First-principles data

[LDA] Co₃TaTi₂ [P4/mmm], lattice parameters set to Ti₂TaRu₃ values: calculated band gap = 0.00 eV
[HSE06@PBE] AsB₆N₅ [R32], pressurized to 4.5 GPa: calculated band gap = 2.28 eV
[HSE06] GeSSe, 2D slab: calculated band gap = 0.78 eV
[PBEsol] Fe₂MnNi₃ [Pmmm]: calculated band gap = 0.00 eV
[vdW-DF-C09] AgCu₃Ni₂Sn₂ [Pmm2], uniaxial [100] strain of +1.5%, laterally clamped: calculated band gap = 0.00 eV
[r2SCAN] CGe₃ [C2/m], -2% biaxial strain parallel to (010): calculated band gap = 0.00 eV
[PBEsol] δ-AuSn [P63/mmc], +2% uniaxial strain along [11-20], other dimensions held: calculated band gap = 0.00 eV; vs experiment: unstrained AuSn (B8_1, P63/mmc): band gap 0 eV (a metal, no gap)
[PBEsol] MoO₆Sr₂Ti [I4/m], +2% equibiaxial strain in (110), other strain components zero: calculated band gap = 0.00 eV
[PBE+D3(BJ)] BeBrI [Ima2], -2.4% biaxial strain parallel to (001): calculated band gap = 4.34 eV
[GW (G0W0@PBEsol)] Se₄TaTl₃ [I4̄3m]: calculated band gap = 2.94 eV
[r2SCAN] AlB₂GaN₄ [Amm2], -2% [001] uniaxial strain: calculated band gap = 3.61 eV
[GW (G0W0@PBE)] HInO₂ [Pmn2₁]: calculated band gap = 3.00 eV; vs experiment: optical gap 3.7 eV (at an unstated temperature, by diffuse reflectance, on a powder)